Crystal & Symmetry & Case & expt. & Functional & Remark & Vacuum work function [eV] \\
\hline
VSiC2 & P3m1 & (11-20) surface plane, 6.2 Å slab & - & PBE & - & 4.1 \\
Ta2NbGe6 & C222 & (001) surface plane, 6.8 Å slab & - & PBEsol & - & 4.4 \\
Hf2TaNbC4 & C2/m & (010) surface, 8.1 Å film & - & AM05 & - & 3.4 \\
InGaSSe & - & Cd replacing In in a sheet, substitution level 1/9 & - & BLYP+D3 & doubtful & 5.6 \\
CaZn3Se4 & Amm2 & (010) surface plane, 10.1 Å slab & - & PBE & - & 4.7 \\
NiSe & - & (11-20) film, about 10 Å thick, with S for the outermost Se & - & PBE+D2 & - & 5.2 \\
InSbTe3 & R3m & 2D form, 3-layer slab & - & LDA & doubtful & 5.3 \\
TaNb & Cmmm & (010) surface, 18.6 Å film & - & r2SCAN & - & 4.7 \\
MnVO4 & - & (100) film, about 10 Å thick ({110} on the underlying tetragonal axes), with S for the outermost O & - & PBE & - & 5.9 \\
TaAl12 & - & (001)-oriented film, t ≈ 8 Å, outermost Al atoms replaced with Ag & - & PW91 & - & 4.5 \\
trigonal Te & - & (0001) surface plane, 7.9 Å slab & Te (P3121): work function = 4.7 eV (contact potential) & PBE & - & 4.6 \\
PtAu2Cu9 & P-3m1 & (0001) surface plane, 6.4 Å slab & - & PBEsol & - & 5.1 \\
Mo2N & R-3m & (11-20) surface plane, 5.8 Å slab & Mo2N (phase not stated): work function = 5.33 eV & PBE & - & 4.0 \\
NiAs-type NiBi & P63/mmc & (10-10) surface plane, 7.1 Å slab & - & LDA & - & 4.5 \\
LaAlGe & I41md & (110) surface, 6.2 Å film & - & PBEsol & - & 3.3 \\
α-Fe & - & (111) surface plane, 4.0 Å slab & work function = 4.81 eV ((111) face) & PBEsol & - & 4.0 \\